First-principles data

4H-carborundum (uniaxially strained by +1% along [11-20]) was studied in MACE-MPA-0 (machine-learned potential) (remark: without LO-TO splitting), where its highest optical phonon frequency at Γ equals 875 cm^-1. As measured, unstrained SiC (3-layer polytype, F-43m) has a highest zone-centre phonon of 795 cm⁻¹ (Raman). Ti2PtNiSi4 in Pm was studied in SevenNet-l3i5 (machine-learned potential), where its cell volume per atom equals 15 Å^3/atom. Within MACE-MPA-0 (machine-learned potential), GaAlNP in Pmm2 (+0.5% biaxial strain in the (010) plane) is found to have a cell volume per atom of 15 Å^3/atom. Within GGA-PBEsol, a two-dimensional structure of ZrSnTe4 is found to have a WF of 5.2 eV.